compound & symmetry & system & functional & volume per atom [A^3/atom] & experiment \\
\hline
CaZr₂Ni₂ & #139 & - & r²SCAN & 20.2 & - \\
Hf3V3C2N4 & P3m1 & - & r²SCAN & 10.4 & - \\
Cs₂HfCl₄Br₂ & #12 & +1% biaxial strain in the (100) plane & vdW-DF3-opt1 & 31.0 & - \\
h-BN & - & +1% uniaxial strain along [11-20] & LDA & 8.8 & unstrained BN (P63/mmc): volume 9.04 Å³/atom (diffraction) \\
LaPtSn & P-6m2 & -2.4% biaxial strain in the (11-20) plane & HSEsol & 23.6 & unstrained LaPtSn (Pnma): volume 23.63 Å³/atom (diffraction) \\
Al₃PAsSb & #156 & +0.8% biaxial strain in the (11-20) plane & r²SCAN & 24.4 & - \\
PtIr₂Cu₃ & #187 & +1.5% biaxial strain in the (0001) plane & HSE03 & 13.7 & - \\
ZrTa3Si2Ge2Te4 & Fmm2 & - & HSE06+D3(BJ) & 20.1 & - \\
As₂SSe₂ & #166 & +3% biaxial strain in the (0001) plane & vdW-DF-cx & 22.6 & - \\
Nb₂Ge & #129 & - & rev-vdW-DF2 & 17.1 & - \\
Pt3Rh & P63/mmc & - & r2SCAN+SOC & 15.0 & - \\
RbScHgBr₆ & #149 & - & MACE-MPA-0 (machine-learned potential) & 39.2 & - \\
ZnCN₂ & #122 & -0.5% uniaxial strain along [110] & PET-OMAD-S+D3(BJ) (machine-learned potential) & 12.6 & unstrained ZnCN2 (I-42d): volume 13.16 Å³/atom (293 K, diffraction) \\
IrNi & Pmmn & - & HSE06 & 12.4 & - \\
Ca₂Ga₂In & #71 & - & PBEsol & 24.2 & - \\
In4Ga2Sb5As & P3m1 & - & PET-OMat-S (machine-learned potential) & 33.2 & - \\
K₂Li₂HfSe₄ & #12 & - & PBEsol & 23.5 & - \\
BeCdO₂ & #122 & at 12 GPa & r²SCAN & 9.6 & - \\
fluorite-type NiSi₂ & - & - & vdW-DF2 & 14.7 & volume 13.17 Å³/atom (diffraction) \\
Ca₂Pd₃Si & #166 & +2% biaxial strain in the (11-20) plane & PBEsol & 18.2 & - \\
Ni₂SiO₄ & #227 & +1.5% biaxial strain in the (111) plane & HSE06 & 9.5 & unstrained Ni2SiO4 (Fd-3m): volume 9.30 Å³/atom (293 K, diffraction) \\
Zn₃CdAs₄O₁₄ & #1 & - & r²SCAN & 12.3 & - \\
Cd₆S₄SeTe & #156 & - & MS-PBEl & 28.0 & - \\
In3Al2AsSb4 & R3m & - & SevenNet-l3i5 (machine-learned potential) & 32.6 & - \\